DFT results

Task: estimate the MACE-MPA-0 (machine-learned potential) result for hexagonal SnInMgAu₂ (P6̄m2).
Answer: heat of formation -0.33 eV/atom

Q: What does DFT-r2SCAN give for tetragonal FeRuBi₂O₆ (P4/mmm) (remark: doubtful: it includes the strain energy of another functional's geometry)?
A: The heat of formation is -1.08 eV/atom.

Task: estimate the DFT-r2SCAN result for orthorhombic WTiSi₄ (Cmmm).
Answer: heat of formation -0.34 eV/atom

Q: What does DFT-r2SCAN give for Pb4SSe2Te (Pm) (remark: doubtful: it includes the strain energy of another functional's geometry)?
A: The heat of formation is -0.62 eV/atom.

Task: estimate the DFT-r2SCAN result for cubic Ti₂LaKO₆ (Fm3̄m).
Answer: heat of formation -3.30 eV/atom

Task: estimate the SevenNet-l3i5 (machine-learned potential) result for rhombohedral SnHfO₄ (R3̄m).
Answer: heat of formation -2.42 eV/atom

Q: What does MACE-MPA-0 (machine-learned potential) give for SnCdSSe (P4/mmm) (remark: doubtful: it includes the strain energy of another functional's geometry)?
A: The heat of formation is -0.42 eV/atom.

Task: estimate the MACE-MPA-0 (machine-learned potential) result for monoclinic InGa₃P₄ (Cm).
Answer: heat of formation -0.35 eV/atom

Task: estimate the vdW-DF-cx result for orthorhombic Zr₂LaKO₆ (Pmm2) (remark: doubtful: it includes the strain energy of another functional's geometry).
Answer: heat of formation -3.54 eV/atom

Task: estimate the rev-vdW-DF2 result for orthorhombic ReW₂NbSe₈ (Pmm2).
Answer: heat of formation -0.62 eV/atom

Q: What does DFT-PBE give for rhombohedral Cd₅SSe₄ (R3̄m)?
A: The heat of formation is -0.49 eV/atom.

Q: What does revPBE give for rhombohedral GaScN₂ (R3̄m)?
A: The heat of formation is -0.97 eV/atom.

Task: estimate the PET-MAD-S 1.6 (machine-learned potential) result for orthorhombic Ta₂SiGe (Pmmm).
Answer: heat of formation -0.12 eV/atom

Q: What does DFT (LDA) give for rhombohedral AuMg₅ (R32)?
A: The heat of formation is -0.21 eV/atom.

Q: What does DFT (LDA) give for tetragonal YLaP₂ (P4/mmm)?
A: The heat of formation is -1.60 eV/atom.

Task: estimate the DFT-PBEsol result for epsilon-tetramanganese nitride (remark: doubtful: it includes the strain energy of another functional's geometry).
Answer: heat of formation -0.21 eV/atom
When Mn4N (Pm-3m) is measured, the formation enthalpy is -31.2 kcal/mol, or -0.271 eV/atom (298 K).

Q: What does SevenNet-0 (machine-learned potential) give for tetragonal Y₂Si₃P₄O₃ (P4̄2₁m)?
A: The heat of formation is -1.49 eV/atom.

Q: What does PET-OMat-S (machine-learned potential) give for rhombohedral GeSi₅N₈ (R3̄m)?
A: The heat of formation is -0.80 eV/atom.

Task: estimate the DFT (LDA) result for orthorhombic Mg₄SeTe₃ (Pmm2).
Answer: heat of formation -0.90 eV/atom

Q: What does rev-vdW-DF2 give for cubic NbTi₃ (Pm3̄m)?
A: The heat of formation is 0.08 eV/atom.

Task: estimate the revTPSS result for cubic Li₄Pt (Im3̄m) (remark: doubtful: it includes the strain energy of another functional's geometry).
Answer: heat of formation -0.10 eV/atom

Q: What does DFT-r2SCAN give for rhombohedral AlScLuLaO₆ (R3)?
A: The heat of formation is -3.57 eV/atom.

Q: What does PBE+U give for orthorhombic Mn₄CaSrO₈ (Immm)?
A: The heat of formation is -2.33 eV/atom.

Task: estimate the rev-vdW-DF2 result for monoclinic Pb₂Hg₃K₂S₈ (C2) (remark: doubtful: it includes the strain energy of another functional's geometry).
Answer: heat of formation -0.44 eV/atom

Q: What does PET-OMat-S (machine-learned potential) give for SnZn3Te4 (P4/mmm)?
A: The heat of formation is -0.18 eV/atom.

Task: estimate the DFT-r2SCAN result for rhombohedral PtAl (R3̄m) (remark: doubtful: it includes the strain energy of another functional's geometry).
Answer: heat of formation -0.83 eV/atom
When PtAl (P213) is measured, the formation enthalpy is -47.95 kcal/mol, or -1.04 eV/atom (298 K).

Q: What does DFT-PBEsol give for tetragonal SnSe₂ (stannic selenide) (I4/m)?
A: The heat of formation is -0.24 eV/atom.
When SnSe2 (P-3m1) is measured, the formation enthalpy is -120 kJ/mol (298 K, thermochemical tables).

Task: estimate the DFT-PBE result for rock-salt carborundum (remark: doubtful: it includes the strain energy of another functional's geometry).
Answer: heat of formation 0.47 eV/atom
In experiments on SiC (phase not stated), the formation enthalpy is -65.3 kJ/mol (298 K, marked uncertain).

Task: estimate the DFT-PBE result for cubic IrRu (Pm3̄m).
Answer: heat of formation 0.60 eV/atom

Task: estimate the DFT-PBE result for trigonal Zn₃CdMg₂O₆ (P3m1).
Answer: heat of formation -1.70 eV/atom

Task: estimate the DFT-PBE result for monoclinic Co₃Mn₉Sc₂P₇ (Pm).
Answer: heat of formation -0.75 eV/atom

Q: What does PW91 give for trigonal TiSiC₂ (P3m1) (remark: doubtful: it includes the strain energy of another functional's geometry)?
A: The heat of formation is -0.18 eV/atom.